rhombohedral FeNi [R3̄m, no. 166], (0001) biaxial strain, ε = +1.5% by revTPSS -> net magnetization 1.65 μB per atom; vs measured: unstrained Fe0.5Ni0.5 (alloy, Fm-3m): saturation moment per atom = 1.69 μB (experimental value quoted from Swartzendruber et al.)
BaCaF4 [P4/mmm] by DFT-LDA -> electron effective mass 0.61 m_e
monoclinic In₅NP₃As [Cm, no. 8] by GFN1-xTB (tight binding) (remark: without LO-TO splitting) -> highest Γ-point phonon frequency 408 cm⁻¹
rhombohedral ScInSeTe₂ [R3m, no. 160] by DFT-LDA -> V/N 27.3 A^3/atom
TlGaTe2, sheet by PBEsol+D3(BJ) (remark: doubtful) -> ionization potential 4.21 eV
cubic BiCuRhLi [F4̄3m, no. 216], in the LiRhPdBi lattice by DFT (PBE) -> near-Fermi-level density of states (DOS, window half-width ≈ 0.2 eV) 0.654 states/eV per atom, average band velocity magnitude at EF 4.554 10⁵ m/s
CoAs [Pnma] by DFT (PBE) -> V/N 13.5 A^3/atom; vs measured: volume = 13.52 Å³/atom (diffraction)
Sc2V2PtCu [P4/mmm] by DFT (PBEsol) -> E_form -0.13 eV atom⁻¹
trigonal Ru₂Ni [P3̄m1, no. 164] by SevenNet-0 (machine-learned potential) -> softest optical mode frequency at q = 0 (negative if unstable) 52.89 cm⁻¹
GaB2N2P [P3m1] by DFT (PBEsol) -> transverse wave speed cT in a polycrystalline solid 5.368 km s⁻¹, Debye characteristic temperature from elastic data 832.8 K
tetragonal In₂PAs [P4̄m2, no. 115], (001) biaxial strain, ε = -1.2% by PET-MAD-S 1.6+D3(BJ) (machine-learned potential) -> elastic strain energy 1.772 meV atom⁻¹, direction-averaged in-plane stress σip (positive for tension) -0.900 GPa
tetragonal CuGeO₂ [P4/nmm, no. 129] by rev-vdW-DF2 -> V/N 13.4 A^3/atom